Calculations on Mn$_4$TaNbO$_9$ (P3c1) (fixed Mg$_4$TaNbO$_9$ cell) with r²SCAN yield a net magnetization of 1.33 μB per atom.

Calculations on TiAgPtAl (I$\bar{4}$m2) with r2SCAN+rVV10 yield a mean density of states in a window of roughly ±0.2 eV centred on E$_F$ of 0.386 states/eV per atom and an average Fermi velocity of 2.900 10⁵ m/s.

With r²SCAN, we obtain for B$_6$NP$_5$ (Pmm2) (+1.5% equibiaxial strain in (001)) an absorption edge at α = 10 μm⁻¹ of 3.722 eV, an optical reflectance for 589 nm light of 26.49 %, a 589 nm refractive index of 3.120, an imaginary refractive index (589 nm) of 0.042, a 193 nm refractive index of 3.940 and an imaginary refractive index (193 nm) of 3.073.

Calculations on Rb2I3BrF2 (Amm2) (Amm2 order with 0% unlike pairs) with HSE yield a formation energy of -1.40 eV per atom.

With r²SCAN, we obtain for CoPd (R$\bar{3}$m) (pressure: 12 GPa) a mean density of states in a window of roughly ±0.2 eV centred on E$_F$ of 0.914 states/eV per atom, an average Fermi velocity of 4.153 10⁵ m/s, a spin polarisation near the Fermi level of -73.32 % and a largest atomic spin magnetic moment of 2.068 μ_B. In the lab, Co0.5Pd0.5 (alloy, Fm-3m) at ambient pressure shows an ordered moment of 1.97 μB (for Co, magnetic diffuse neutron scattering).

Calculations on PbCu2O2 (I41/amd) with GGA-PBEsol yield a lowest optical phonon frequency at Γ (imaginary shown as negative) of -184.4 cm-1.

With PET-OMat-S (machine-learned potential), we obtain for Rb$_2$AuBi (Cmcm) (remark: without LO-TO splitting) a maximum zone-center phonon frequency (no LO-TO splitting) of 138 cm-1.

With WC, we obtain for Cd$_4$Sb$_2$Se (I4/mmm) a computed band gap E$_g$ of 0.00 eV.